formula & space group & case & method & remark & result & measured \\
\hline
BaTiV2O8 & P-3m1 & - & DFT-r2SCAN & - & volume 15.6 Å³/atom & - \\
rhombohedral Sn5SbTe4 & R-3m & - & r2SCAN+rVV10 & - & density 6.62 g/cm³; energy above competing phases 14 meV/atom; cohesive energy 3.23 eV/atom; states at Fermi level 0.35 per eV per atom & - \\
triclinic Pd13B2 & P-1 & (1 -1 4) slab & DFT-r2SCAN & - & surface energy 1.64 J/m2 & - \\
orthorhombic MgGeN2 & - & - & r2SCANh & - & calculated band gap 4.14 eV & MgGeN2 (Pna21): band gap 4.28 eV (film, optical transmittance) \\
rhombohedral Sr12CaAu7 & R-3 & - & DFT-r2SCAN & - & density 5.10 g/cm³; energy above competing phases 57 meV/atom; cohesive energy 2.94 eV/atom; states at Fermi level 0.65 per eV per atom & - \\
C15 YIr2 & - & (1 1 0) slab & DFT-PBEsol & - & work function 4.27 eV & - \\
hexagonal Sc6NiTe2 & P-62m & - & DFT-r2SCAN & - & volume 21.7 Å³/atom & - \\
tetragonal ZrVGe & I4/mmm & (0 0 1) slab & DFT-r2SCAN & on (001), next to Zr & barrier to splitting adsorbed H2 in r2SCAN 0.21 eV; energy of H2's fragments side by side in r2SCAN -0.80 eV; transition-state energy for splitting H2 in r2SCAN -0.09 eV & - \\
monoclinic Cu2HgGeTe3Se & Cm & - & DFT-HSE06 & - & calculated band gap 0.29 eV & - \\
monoclinic RbAg3Sb2 & C2/m & (2 0 1) slab & DFT-r2SCAN & - & surface energy 0.28 J/m2 & - \\
spinel ZnSc2Se4 & - & - & r2SCAN+rVV10 & - & bulk modulus 71 GPa & - \\
Ca2InN & Cmcm & (021) surface & DFT-r2SCAN & - & surface energy 0.79 J/m2 & - \\
monoclinic Pb15CrS48 & Cm & - & r2SCAN+rVV10 & - & volume 25.7 Å³/atom & - \\
LiNi3AlO5 & C2/m & - & r2SCAN+U & - & bulk modulus 192 GPa & - \\
Ni7Si & Fm-3m & (111) surface & DFT-r2SCAN & - & surface energy 2.04 J/m2 & - \\
Ta8Ru & R-3 & (3-1-21) surface & r2SCAN+rVV10 & - & surface energy 3.23 J/m2 & - \\